Q: What does r2SCAN meta-GGA give for β-Ga₂O₃ (structure relaxed with r2SCAN+rVV10)?
A: The high-frequency relative permittivity is 3.76.
As measured, Ga2O3 (C2/m) has an electronic permittivity of 3.61.

Task: estimate the revPBE+D3 result for LiI [Fm-3m].
Answer: high-frequency relative permittivity 4.37
Experiment gives it an electronic permittivity of 3.89 (low temperature).

Q: What does r2SCAN meta-GGA give for Bi₁₂GeO₂₀ [I23, no. 197] (geometry optimized at the r²SCAN-D4 level)?
A: The high-frequency relative permittivity is 5.74.

Task: estimate the r2SCAN meta-GGA result for zinc-blende AlP (geometry optimized at the r²SCAN-D4 level).
Answer: high-frequency relative permittivity 7.32
As measured, it has an electronic permittivity of 7.6 (cubic).

Q: What does B3LYP give for tetragonal KN₃ [I4/mcm, no. 140]?
A: The high-frequency relative permittivity is 2.36.
As measured, it has an electronic permittivity of 2.3.

Task: estimate the HSE06+D3 result for spinel MnFe₂O₄ [Fd-3m, no. 227] (remark: D3 may have made this false).
Answer: high-frequency relative permittivity 5.38

Q: What does HSEsol give for Sr₂CuO₂Cl₂ [I4/mmm, no. 139]?
A: The high-frequency relative permittivity is 3.86.
Experiment gives it an electronic permittivity of 3.8 (quoted experimental value).

Q: What does HSE06 hybrid DFT give for CdTe?
A: The high-frequency relative permittivity is 7.08.
Experimentally, CdTe (F-43m) has an electronic permittivity of 7.3 (single crystal, 293 K, polished on pitch, infrared reflectivity).

Q: What does DFT-LDA give for spinel CdCr₂O₄?
A: The high-frequency relative permittivity is 7.02.
Experiment gives CdCr2O4 (Fd-3m) an electronic permittivity of 4.6 (cubic spinel, single crystal, infrared reflectivity fit).

Task: estimate the BLYP result for cubic SrF₂.
Answer: high-frequency relative permittivity 2.18
Experiment gives it an electronic permittivity of 2.08 (square of refractive index, labelled sodium D line).

Task: estimate the B3LYP result for BaSi2O5 [Pnma].
Answer: high-frequency relative permittivity 2.51

Q: What does DFT-LDA give for baghdadite (Ca₃ZrSi₂O₉)?
A: The high-frequency relative permittivity is 3.39.